Calculated properties

| Compound | Space group | Theory | CBM effective mass [m₀] | experiment |
|---|---|---|---|---|
| Tl4OF2 | #121 | r²SCAN+rVV10 | 0.28 | - |
| PtTeICl | P21/m | r²SCAN+rVV10 | 0.40 | - |
| Ba2InTiSe5 | #36 | r²SCAN+rVV10 | 5.80 | - |
| SrNi2F8 | #5 | r²SCAN+U | 4.30 | - |
| C12H17ClFNO | P21 | r²SCAN+rVV10 | 6.80 | - |
| Tl2PbFeBr6 | #2 | r²SCAN+U+rVV10 | 1.60 | - |
| chalcopyrite copper indium disulfide | #122 | r2SCAN | 0.10 | electron mass 0.16 m_e |
| RaSr2MgSi2O8 | P-3m1 | r2SCAN | 0.39 | - |